Simulation summary

With DFT-PBEsol, we obtain for a neutral zirconium antisite on the hafnium site (site 2 of 4) in a sheet of Hf$_4$ZrSe$_8$Te$_2$ (30-site supercell) (remark: doubtful: the cell may not be fully relaxed) an electron affinity (EA) of 5.03 eV. With DFT-HSE06, we obtain for Cd substituting for Ag (next to 8 Ag and 4 Au) in AuAg2 (Fddd) (1 in 16) a mean density of states in a window of roughly ±0.4 eV centred on E$_F$ of 0.242 states/eV per atom. With DFT-r2SCAN, we obtain for trigonal NbTi$_2$Si$_2$C$_5$ (P3m1) a mean density of states in a window of roughly ±0.4 eV centred on E$_F$ of 0.308 states/eV per atom. With HISS, we obtain for a (11-20) slab of hexagonal trinickel carbide (P6$_3$22) (4.5 Å thick) a vacuum work function of 4.78 eV. Calculations on a neutral indium vacancy defect in tetragonal BaYIn$_2$ (P4/mmm) (pure-element reservoirs, 32-atom supercell) with DFT-PBEsol yield an E$_f$ of 1.41 eV. With optB88-vdW, we obtain for a neutral Sr-on-Pt antisite (site 1 of 3) in Sr2Pt4Zn3In (P-4m2) (30-atom cell) a mean density of states in a window of roughly ±0.4 eV centred on E$_F$ of 0.419 states/eV per atom. Calculations on monoclinic CdPSe$_2$S (C2/m) with LDA+SOC yield a m$_e$* of 0.21 mₑ. Calculations on antimony at the zirconium position (site 1 of 4) in trigonal Zr$_5$Te$_6$ (P-3m1) (site fraction 1/15) with DFT-HSE06 yield a mean density of states in a window of roughly ±0.4 eV centred on E$_F$ of 0.462 states/eV per atom. With PET-OMAD-S (machine-learned potential), we obtain for zinc blende ZnS (F-43m) a Voigt–Reuss–Hill shear modulus of 33.28 GPa, a VRH Young's modulus of 87.09 GPa, an elastic constant C$_{11}$ of 102.4 GPa, an elastic constant C$_{12}$ of 62.42 GPa, an elastic constant C$_{44}$ of 46.85 GPa and a Poisson's ratio ν$_H$ in the Hill approximation of 0.308. Experimentally, it has a shear modulus of 33 GPa (cubic, polycrystal, 293 K, isotropic average from single-crystal data), a Young's modulus of 74.5 GPa (Cleartran), a C11 of 102 GPa (cubic), a C12 of 65.3 GPa (single crystal, 300 K), a C44 of 45.1 GPa (cubic, single crystal, 302 K) and a Poisson's ratio of 0.29 (sphalerite, CVD material). Calculations on copper at the iron position in tetragonal ScFe$_4$P$_2$ (P4$_2$/mnm) (site fraction 1/16) with DFT-PBEsol yield a mean density of states in a window of roughly ±0.4 eV centred on E$_F$ of 0.894 states/eV per atom, a degree of spin polarisation around E$_F$ of -7.08 %, a net magnetic moment of the simulation cell (spin only) of 11.83 μ_B and a maximum atom-resolved spin moment of 1.507 μ_B. With DFT-HSE06, we obtain for titanium at the niobium position in tetragonal Nb$_2$MoNi (P4/mmm) (site fraction 1/16) (remark: doubtful: the result may have an error that comes from the set-up or the analysis) a substitution energy E$_{sub}$ of -0.74 eV. Calculations on copper at the silicon position (site 1 of 3) in 6H-carborundum (site fraction 1/24) with DFT-PBEsol yield a maximum atom-resolved spin moment of 0.190 μ_B. With DFT-HSE06, we obtain for the (100) surface of VO2 (P-1) (9.2 Å film) an ionization potential of 7.71 eV. With DFT-r2SCAN, we obtain for HfW2Fe9 (R-3m) a lattice parameter along the a axis of 4.811 Å and a unit-cell edge length c of 23.56 Å. With DFT (LDA), we obtain for a (11-20) slab of hexagonal ZrAuIn (P6$_3$mc) (9.1 Å thick) a mean density of states in a window of roughly ±0.2 eV centred on E$_F$ of 0.961 states/eV per atom. With DFT-r2SCAN, we obtain for triclinic Mg$_2$In$_4$Ga (P1) a lattice parameter along the a axis of 6.389 Å, a unit-cell parameter b of 7.083 Å and a unit-cell edge length c of 7.843 Å. Calculations on a (101) slab of tetragonal Zr$_2$Nb$_2$Pd (I4/mmm) (13.1 Å thick) with BEEF-vdW yield a computed band-gap energy of 0.00 eV. Calculations on a (110) slab of tetragonal Sc$_5$RhAu$_4$ (P4/mmm) (7.0 Å thick) with DFT-HSE06 yield a vacuum work function of 3.58 eV. With DFT-r2SCAN, we obtain for a neutral interstitial carbon atom in trigonal Y$_3$Au$_2$Ag$_3$ (P31m) (pure-element reservoirs, 24-atom supercell) an E$_f$ of 1.62 eV. With TM, we obtain for a neutral Se interstitial in FeCo2NiSe6 (R3) (30-atom cell) a mean density of states in a window of roughly ±0.4 eV centred on E$_F$ of 0.613 states/eV per atom. With PET-OMat-S (machine-learned potential), we obtain for FePt2Ni2 (R3m) (remark: without LO-TO splitting) a top zone-centre optical mode of 272 cm-1. With DFT-PBEsol, we obtain for tantalum at the copper position in delafossite copper aluminum dioxide (R-3m) (25% Ta substitution) (remark: doubtful: the moment doesn't fit the electron count, so bands are partly filled on this k-mesh) a net magnetic moment of the simulation cell (spin only) of 0.964 μ_B and a maximum atom-resolved spin moment of 0.244 μ_B. Calculations on Cd substituting for In (site 2 of 2) in In2B5N7 (Cm) (25% Cd) with DFT-r2SCAN yield a lattice parameter along the a axis of 14.27 Å, a unit-cell parameter b of 2.666 Å, a unit-cell edge length c of 6.635 Å, a ⟨d$_{NN}$⟩ (dopant site, 4-fold coordination) of 2.243 Å and a relative variation of the volume per atom of 0.171 %. Calculations on lithium at the magnesium position in tetragonal SrMg$_2$In$_9$ (P4/mmm) (site fraction 1/8) with optPBE-vdW yield a mean density of states in a window of roughly ±0.4 eV centred on E$_F$ of 0.441 states/eV per atom.